Benchmark for Mg3Ni20B6 (Fm-3m)

### Volume
| source | value | notes |
|---|---|---|
| lab | 10.18 Å³/atom | diffraction |
| DFT-PBEsol | 9.83 Å³/atom | calculated |
| DFT-r2SCAN | 9.88 Å³/atom | calculated |
| DFT-PBE | 10.12 Å³/atom | calculated |

### Lattice constant a
| source | value | notes |
|---|---|---|
| lab | 10.569 Å | C6Cr23 type |
| DFT-PBE | 10.55 Å | calculated |
| DFT-PBEsol | 10.45 Å | calculated |